DFT results

With SevenNet-0 (machine-learned potential), we obtain for GeO6Zr2 [P-3m1] (remark: without LO-TO splitting) a maximum zone-center phonon frequency (no LO-TO splitting) of 586 cm^-1. With PBE, we obtain for a sheet of SnIn2Te4 (on the lattice of SnSc2Te4) (remark: without LO-TO splitting) a maximum zone-center phonon frequency (no LO-TO splitting) of 157 cm^-1. With MACE-MPA-0 (machine-learned potential), we obtain for Ga2LaO6Y [R32] (remark: without LO-TO splitting) a maximum zone-center phonon frequency (no LO-TO splitting) of 672 cm^-1. With PBEsol, we obtain for ZrSiS (zirconium silicon sulfide) [P4/nmm] (remark: without LO-TO splitting) a maximum zone-center phonon frequency (no LO-TO splitting) of 368 cm^-1. When ZrSiS (P4/nmm) is measured, the highest zone-centre phonon is 347 cm⁻¹ (tetragonal PbFCl-type, single crystal, 300 K, Raman spectroscopy). Calculations on Al2NP [P3m1] with LDA (remark: without LO-TO splitting) yield a maximum zone-center phonon frequency (no LO-TO splitting) of 651 cm^-1. Calculations on ordered GaAs0.75Sb0.25 [Amm2] (on the lattice of Ga4P3Sb) with SevenNet-l3i5 (machine-learned potential) (remark: without LO-TO splitting) yield a maximum zone-center phonon frequency (no LO-TO splitting) of 255 cm^-1. With revPBE, we obtain for IrRu [Pm-3m] (remark: without LO-TO splitting) a maximum zone-center phonon frequency (no LO-TO splitting) of 147 cm^-1. Calculations on Pb2ZrTiO6 [P4mm] (+1.2% biaxial strain in the (001) plane) with r2SCAN+rVV10 (remark: without LO-TO splitting) yield a maximum zone-center phonon frequency (no LO-TO splitting) of 806 cm^-1. With SevenNet-l3i5 (machine-learned potential), we obtain for CO4Si [F-43m] (remark: without LO-TO splitting) a maximum zone-center phonon frequency (no LO-TO splitting) of 1294 cm^-1. With r²SCAN, we obtain for AgAlS2 [P3m1] (remark: without LO-TO splitting) a maximum zone-center phonon frequency (no LO-TO splitting) of 445 cm^-1. With PBEsol, we obtain for cubic indium germanate (at 3 GPa) (remark: without LO-TO splitting) a maximum zone-center phonon frequency (no LO-TO splitting) of 797 cm^-1. Calculations on Al8CuIr2Ru [Cmmm] with SevenNet-0 (machine-learned potential) (remark: without LO-TO splitting) yield a maximum zone-center phonon frequency (no LO-TO splitting) of 360 cm^-1. Calculations on AlBN2 [R3m] with MACE-MPA-0 (machine-learned potential) (remark: without LO-TO splitting) yield a maximum zone-center phonon frequency (no LO-TO splitting) of 963 cm^-1. With PBEsol, we obtain for Al2As6Ga3In [P31m] (+1.6% biaxial strain in the (0001) plane) (remark: without LO-TO splitting) a maximum zone-center phonon frequency (no LO-TO splitting) of 347 cm^-1. Calculations on InN3Sc2 [P-3m1] with PBEsol (remark: without LO-TO splitting) yield a maximum zone-center phonon frequency (no LO-TO splitting) of 617 cm^-1. With PBEsol, we obtain for C40 chromium disilicide (remark: without LO-TO splitting) a maximum zone-center phonon frequency (no LO-TO splitting) of 483 cm^-1. In the lab, it shows a highest zone-centre phonon of 456 cm⁻¹ (single crystal, 295 K, circularly polarised Raman). Calculations on ordered In0.5Ga0.5Te [R3m] with PBE+D3(BJ) (remark: without LO-TO splitting) yield a maximum zone-center phonon frequency (no LO-TO splitting) of 240 cm^-1. Calculations on ordered Cd0.5Hg0.5S0.5Te0.5 [R3m] with PET-OMat-S (machine-learned potential) (remark: without LO-TO splitting) yield a maximum zone-center phonon frequency (no LO-TO splitting) of 240 cm^-1. Calculations on In2AsSb [P-4m2] (at 1.5 GPa) with RPBE (remark: without LO-TO splitting) yield a maximum zone-center phonon frequency (no LO-TO splitting) of 192 cm^-1. With PET-MAD-S 1.6 (machine-learned potential), we obtain for ordered Sn0.1Si0.9 [I-4m2] (+0.5% uniaxial strain along [001]) (remark: without LO-TO splitting) a maximum zone-center phonon frequency (no LO-TO splitting) of 497 cm^-1. Calculations on ordered Mg2ZrSi0.5Ge0.5N4 [P1] with SevenNet-l3i5 (machine-learned potential) (remark: without LO-TO splitting) yield a maximum zone-center phonon frequency (no LO-TO splitting) of 774 cm^-1. With WC, we obtain for Bi2O8Sr3 [R-3m] (remark: without LO-TO splitting) a maximum zone-center phonon frequency (no LO-TO splitting) of 700 cm^-1. With MACE-MPA-0 (machine-learned potential), we obtain for ordered Ge0.5Si0.5O2 [C2221] (remark: without LO-TO splitting) a maximum zone-center phonon frequency (no LO-TO splitting) of 1064 cm^-1. With SevenNet-l3i5 (machine-learned potential), we obtain for AlCdInO4 [Imma] (remark: without LO-TO splitting) a maximum zone-center phonon frequency (no LO-TO splitting) of 635 cm^-1. With PET-OMAD-S (machine-learned potential), we obtain for Hf4TiN5 [C2/m] (remark: without LO-TO splitting) a maximum zone-center phonon frequency (no LO-TO splitting) of 582 cm^-1. With PBEsol, we obtain for AlInO3 [P63/mmc] (remark: without LO-TO splitting) a maximum zone-center phonon frequency (no LO-TO splitting) of 763 cm^-1. Calculations on zinc-blende ZnTe (+0.8% biaxial strain in the (001) plane) with PBE+D3(BJ) (remark: without LO-TO splitting) yield a maximum zone-center phonon frequency (no LO-TO splitting) of 196 cm^-1. As measured, unstrained ZnTe (zinc blende, F-43m) has a highest zone-centre phonon of 177 cm⁻¹ (single crystal, 300 K, off-resonance Raman). With PBEsol, we obtain for LiNO3 [R-3c] (remark: without LO-TO splitting) a maximum zone-center phonon frequency (no LO-TO splitting) of 1409 cm^-1. Experimentally, it has a highest zone-centre phonon of 1385 cm⁻¹ (single crystal, polarized Raman spectroscopy). With LDA, we obtain for alpha-titanium (+1% uniaxial strain along [1-100]) (remark: without LO-TO splitting) a maximum zone-center phonon frequency (no LO-TO splitting) of 203 cm^-1. Calculations on LuNaSe2 [R-3m] with PET-MAD-S 1.6 (machine-learned potential) (remark: without LO-TO splitting) yield a maximum zone-center phonon frequency (no LO-TO splitting) of 194 cm^-1. With PET-OMAD-S (machine-learned potential), we obtain for lonsdaleite (carbon) (remark: without LO-TO splitting) a maximum zone-center phonon frequency (no LO-TO splitting) of 1279 cm^-1. In experiments on C (diamond, Fd-3m), the highest zone-centre phonon is 1332 cm⁻¹ (single crystal, T2g, Raman). With rigid-ion Morse (force field), we obtain for zinc-blende ZnO (+1.5% biaxial strain in the (111) plane) (remark: without LO-TO splitting) a maximum zone-center phonon frequency (no LO-TO splitting) of 452 cm^-1. Experiment gives ZnO (P63mc) a highest zone-centre phonon of 552 cm⁻¹ (the silent B1 mode, at 10 K, by inelastic neutron scattering, on a single crystal).